Task: estimate the PET-OMat-S (machine-learned potential) result for Cu6FeGeS8 (F-43m) ((001)-plane biaxial strain: -1.6%).
Answer: energy difference ΔE with respect to the unstrained lattice 2.090 meV per atom and average in-plane normal stress (+ tensile, − compressive) -1.136 GPa

Q: What does MACE-MPA-0 (machine-learned potential) give for HgCd3S2Se2 (P3m1) ((0001)-plane biaxial strain: +2%)?
A: The mean atomic volume is 29 Å^3/atom.

Task: estimate the DFT-PBE result for Sr2WO5 (Pnma) ((001)-plane biaxial strain: +1%).
Answer: energy difference ΔE with respect to the unstrained lattice 1.100 meV per atom and average in-plane normal stress (+ tensile, − compressive) 1.383 GPa

Q: What does LDA+SOC give for NbPtSe2Te2 (P2/m)?
A: The mean density of states in a window of roughly ±0.2 eV centred on EF is 0.737 states/eV per atom.

Q: What does PET-OMat-S (machine-learned potential) give for orthorhombic tridymite (SiO2) (C2221) (+2% uniaxial strain along [010], other dimensions held)?
A: The energy difference ΔE with respect to the unstrained lattice is 1.528 meV per atom and the σ_uniaxial (tensile > 0) is 1.544 GPa.

Q: What does DFT (r2SCAN) give for MgZnSn4O10 (Amm2) (-2% biaxial strain in the (001) plane)?
A: The energy difference ΔE with respect to the unstrained lattice is 9.779 meV per atom and the average in-plane normal stress (+ tensile, − compressive) is -5.882 GPa.

Task: estimate the PBE+D3 result for LuIn3 (Pm-3m) (-3.6% biaxial strain in the (001) plane).
Answer: mean atomic volume 23 Å^3/atom
In the lab, unstrained LuIn3 (Pm-3m) shows a volume of 23.59 Å³/atom (diffraction).

Q: What does DFT-PBE give for KLaSi4 (Pmmm) (+2% biaxial strain in the (100) plane)?
A: The calculated E_gap is 0.0 eV.

Q: What does r2SCAN+rVV10 give for InGaSb2 (P3m1)?
A: The ΔHf is -0.2 eV per atom.

Task: estimate the PET-MAD-S 1.6 (machine-learned potential) result for Mg3ZnSeTe3 (R3m) (remark: without LO-TO splitting).
Answer: highest-frequency Γ mode without LO–TO splitting 305 1/cm

Task: estimate the DFT-PBEsol result for ordered Ge0.5Si0.5O2 (P2_1) ((001)-plane biaxial strain: +3%).
Answer: hole effective mass (harmonic mean over directions) 2.519 m_e

Task: estimate the GLLB-SC result for BaSrTi2O6 (P4/mmm) ((110)-plane biaxial strain: -0.5%).
Answer: calculated E_gap 3.8 eV
Measurements on Ba0.5Sr0.5TiO3 (alloy, Pm-3m) find an optical gap of 3.2 eV (film, spin-coated at 8000 rpm on Si, annealed at 850 C, Tauc plot from reflectance).

Task: estimate the PET-MAD-S 1.6 (machine-learned potential) result for ordered In0.5Ga0.5Se (I222) ((001)-plane biaxial strain: -1%).
Answer: energy difference ΔE with respect to the unstrained lattice 1.044 meV per atom and average in-plane normal stress (+ tensile, − compressive) -0.668 GPa

Task: estimate the DFT (LDA) result for Ga4Sn3Pb (I-42m) (remark: doubtful: it includes the strain energy of another functional's geometry).
Answer: ΔHf 0.1 eV per atom

Task: estimate the DFT (r2SCAN) result for Mn (Im-3m).
Answer: largest atomic spin magnetic moment 1.201 μB
In experiments on Mn (γ), the ordered moment is 2.4 μB (for Mn, antiferromagnetic).

Task: estimate the DFT-PBEsol result for FeCo2Pd (P-6m2) (remark: doubtful).
Answer: mean density of states in a window of roughly ±0.2 eV centred on EF 1.149 states/eV per atom

Task: estimate the DFT-PBE result for ordered AlAs0.6Sb0.4 (R3m).
Answer: hole effective mass (harmonic mean over directions) 0.204 m_e

Q: What does MACE-MPA-0 (machine-learned potential) give for Li12Mn4SO11 (Amm2) (remark: not the ground state)?
A: The mean atomic volume is 11 Å^3/atom.

Task: estimate the DFT-PBEsol result for NiAuSn8 (C222) (-1.5% uniaxial strain along [010]).
Answer: mean density of states in a window of roughly ±0.2 eV centred on EF 0.380 states/eV per atom and σ_uniaxial (tensile > 0) -1.392 GPa

Q: What does PET-OMat-S (machine-learned potential) give for Li2TaSbO6 (R3)?
A: The mean atomic volume is 11 Å^3/atom.

Task: estimate the DFT-PBE result for WReO6 (P4/mmm) ((110)-plane biaxial strain: -3%).
Answer: mean atomic volume 13 Å^3/atom

Task: estimate the PET-OMAD-S (machine-learned potential) result for CdHgSeTe (I-4m2).
Answer: ΔHf -0.3 eV per atom

Task: estimate the hybrid DFT (HSE06) result for MgZnSi2O6 (R3).
Answer: calculated direct gap Eg,dir 6.803 eV

Q: What does DFT-PBE give for TiWC2 (P4/mmm)?
A: The ΘD (elastic) is 696.9 K.

Task: estimate the WC result for SrPbTi2O6 (P4/mmm) (ordered P4/mmm structure with 33% unlike-atom pairs).
Answer: calculated E_gap 1.9 eV
As measured, Pb0.5Sr0.5TiO3 (alloy) has an optical gap of 3.55 eV (film).

Q: What does DFT-PBEsol give for a sheet of ScSbS3?
A: The calculated direct gap Eg,dir is 1.616 eV.

Q: What does PBE+U give for NaCu7O4 (C2/m)?
A: The calculated direct gap Eg,dir is 0.955 eV.

Q: What does PET-OMat-S (machine-learned potential) give for Hf2TiVN4 (P4mm) (uniaxial strain ∥ [100]: -1.2%)?
A: The mean atomic volume is 11 Å^3/atom.

Q: What does DFT-PBE give for MnFe2Co3 (P4/mmm)?
A: The mean density of states in a window of roughly ±0.2 eV centred on EF is 1.364 states/eV per atom, the spin polarization around the Fermi energy is -20.79 % and the largest atomic spin magnetic moment is 2.389 μB.

Task: estimate the PBE+D3(BJ) result for W3HfSe6Te2 (Pmm2).
Answer: mass density 9.247 g/cm3, nearest-neighbor distance averaged over all atoms 2.598 Å, a-axis length 3.403 Å, lattice constant b 13.05 Å, c-axis lattice parameter 5.900 Å and average Hf-site bond length (6 nearest neighbors) 2.693 Å

Q: What does DFT-PBEsol give for ordered Mg0.2Zn0.8O (R3m)?
A: The ΔHf is -1.7 eV per atom.

Q: What does PET-OMat-S (machine-learned potential) give for cubic PbZrO3 (Pm-3m)?
A: The mean atomic volume is 15 Å^3/atom.
As measured, PbZrO3 (Pbam) has a volume of 14.27 Å³/atom (100 K, diffraction).